Computed values

MgZn3Te4 (space group I-42m)
functional: r2SCAN with spin-orbit coupling
bandgap computed using r2SCAN with SOC: 1.78 eV
lab value: MgZn3Te4 (alloy, F-43m): band gap = 2.4 eV (UV-vis-NIR transmittance)